According to Hartree-Fock, LuAsO4 (I4_1/a) has a V/N of 11 Å³/atom. In the lab, LuAsO4 (I41/amd) shows a volume of 12.53 Å³/atom (diffraction).
According to PET-OMAD-S (machine-learned potential), SrZnO2 (R-3m) (at 12 GPa) has a V/N of 16 Å³/atom. As measured, SrZnO2 (Pnma) at ambient pressure has a volume of 13.90 Å³/atom (diffraction).
At the PBEsol level, ordered Mg0.5Hg0.5O (Pmmn) shows a V/N of 12 Å³/atom.
At the PET-OMAD-S (machine-learned potential) level, ZrMoSi (Fmmm) shows a V/N of 16 Å³/atom.
According to vdW-DF-C09, ordered MgS0.5Te0.5 (I-42d) (at 1 GPa) has a V/N of 27 Å³/atom.
According to r2SCAN+SOC, Sc3Si2 (P4/mbm) has a V/N of 19 Å³/atom.
At the r2SCAN+rVV10 level, Sc2Ta3TiFe6 (I4mm) shows a V/N of 14 Å³/atom.
At the PBEsol level, VPtGe (P21/m) (+3% biaxial strain in the (100) plane) shows a V/N of 15 Å³/atom.
At the LAK level, HfVW (P3m1) shows a V/N of 17 Å³/atom.
At the PBEsol level, wurtzite BeTe (P6_3mc) shows a V/N of 22 Å³/atom.
According to SevenNet-0 (machine-learned potential), Ga5Al2As4Sb3 (R3m) (-1% biaxial strain in the (10-10) plane) has a V/N of 26 Å³/atom.
At the PBEsol level, L21 Cu2ZnAl shows a V/N of 13 Å³/atom.
At the LDA level, AuGaSe2 (P4_2/m) (-1% biaxial strain in the (110) plane) shows a V/N of 26 Å³/atom.
According to r2SCAN+rVV10+SOC, ordered In0.8Al0.2Sb (R3m) has a V/N of 33 Å³/atom.
At the r2SCAN level, InGaSbN (P4/nmm) shows a V/N of 20 Å³/atom.
According to r2SCAN, Ga3PAsSb (Imm2) has a V/N of 24 Å³/atom.
According to PBEsol, Cd2ZnSeSTe (Imm2) has a V/N of 27 Å³/atom.
At the PBEsol level, Sn2Si2CGe3 (Amm2) shows a V/N of 22 Å³/atom.
According to r2SCAN, HfTi2PtAu2Al3 (Amm2) has a V/N of 17 Å³/atom.
According to PBEsol, Mg2Cd2HgTe5 (Imm2) (+0.8% biaxial strain in the (100) plane) has a V/N of 34 Å³/atom.
At the r2SCAN+D3(BJ)-ATM level, SiO2 (P6_322) shows a V/N of 15 Å³/atom. In the lab, SiO2 (P3121) shows a volume of 12.56 Å³/atom (diffraction).
According to PBEsol, TaPtNi2 (I4/mmm) has a V/N of 13 Å³/atom.
According to HSEsol, Nb3Rh (Fm-3m) has a V/N of 16 Å³/atom. Measurements on Nb3Rh (Pm-3n) find a volume of 16.73 Å³/atom (diffraction).
At the LDA level, ScSn3C3N (Pm) shows a V/N of 15 Å³/atom.